{"formula": "CuAu-ordered CuInS₂", "sg": "P4̄m2", "case": "platinum substitutional on indium, 1 out of 8", "xc": "r2SCAN", "unit cell dimension a [angstrom]": 3.882, "lattice constant c [angstrom]": 5.531, "mean distance between the dopant and its 4 nearest neighbours [angstrom]": 2.369, "lattice volume change on a per-atom basis [%]": -1.750}
{"formula": "CuGeO₃", "case": "neutral vacant oxygen site (site 2 of 3) in a sheet, calculated in a cell of 30 atoms", "xc": "PBEsol", "remark": "not the ground state; doubtful", "CBM depth below vacuum [eV]": 6.25}
{"formula": "ScAgP₂Se₆", "case": "bismuth substitutional on selenium in a sheet, 1 out of 18", "xc": "r2SCAN", "computed widest gap in the density of states around EF [eV]": 1.080, "computed energy of the lowest unoccupied state relative to the highest occupied state [eV]": 0.000}
{"formula": "MgCdGa₇", "sg": "Imm2", "xc": "SevenNet-l3i5 (machine-learned potential)", "remark": "doubtful: it relaxed to a cell whose proportions differ from the given one's by over 8%", "atomic volume [Å³ per atom]": 19.6}
{"formula": "NiAl₂(100) surface", "sg": "Immm", "case": "thickness t = 4.7 Å", "xc": "r2SCAN", "computed band gap Eg [eV]": 0.00}
{"formula": "Cd₃O₂S(010) surface", "sg": "Cc", "case": "thickness t = 11.3 Å", "xc": "HSE06", "surface energy per unit area [J/m^2]": 0.53}
{"formula": "Pd₃Sn₂S₂", "sg": "I2₁3", "case": "tellurium substitutional on sulfur, 1 out of 8", "xc": "r²SCAN+SOC", "remark": "doubtful: it includes the strain energy of another functional's geometry", "ΔE_sub [eV]": 0.53}
{"formula": "KAl₂NbO₆", "sg": "C2/c", "case": "neutral vacant niobium site, pure-element reservoirs, 40-atom supercell", "xc": "MS1", "remark": "doubtful: it includes the strain energy of another functional's geometry", "E_form [eV]": 14.86}
{"formula": "ErSCl", "sg": "Pmmn", "xc": "PBEsol+SOC", "net magnetic moment μ [Bohr magnetons per atom]": 0.94}
{"formula": "Mg₄Cu₂Zn(0001) surface", "sg": "R3̄m", "case": "thickness t = 14.1 Å", "xc": "LDA", "work function Φ [eV]": 3.52}
{"formula": "CaCuO2", "sg": "Cmmm", "case": "(110) surface, 13.5 Å film", "xc": "r2SCAN", "surface energy per unit area [J/m^2]": 1.33}
{"formula": "NiAu₅Cu₆", "sg": "Cmmm", "case": "neutral vacant gold site (site 1 of 3), pure-element reservoirs, 36-atom supercell", "xc": "N12", "remark": "doubtful: it includes the strain energy of another functional's geometry", "E_form [eV]": 1.26}
{"formula": "Sc₆RuTe₂", "sg": "P6̄2m", "xc": "PBEsol+DMFT", "computed band gap Eg [eV]": 0.00}
{"formula": "In₄As₃Sb", "sg": "Pmm2", "case": "tin substitutional on arsenic (site 2 of 2), 1 out of 12", "xc": "r²SCAN+SOC", "ΔE_sub [eV]": 1.41}
{"formula": "V₂AlC", "sg": "R3m", "lab value": "V2AlC (P63/mmc): shear modulus 116 GPa (polycrystal, ultrasonic speeds of sound), Young's modulus 277 GPa (polycrystal, sound velocity)", "xc": "PET-MAD-S 1.6 (machine-learned potential)", "polycrystalline shear modulus in the Voigt-Reuss-Hill approximation [GPa]": 128.0, "Hill-averaged Young's modulus [GPa]": 303.2, "elastic stiffness coefficient c11 [GPa]": 317.6, "elastic stiffness coefficient c12 [GPa]": 54.51, "elastic stiffness coefficient c13 [GPa]": 91.49, "elastic stiffness coefficient c33 [GPa]": 332.8}
{"formula": "Mg₃Au₂Zn₂", "sg": "Cmmm", "case": "neutral vacant gold site, calculated in a cell of 28 atoms", "xc": "rev-vdW-DF2", "average DOS within approximately ±0.4 eV of the Fermi level [states/eV per atom]": 0.277}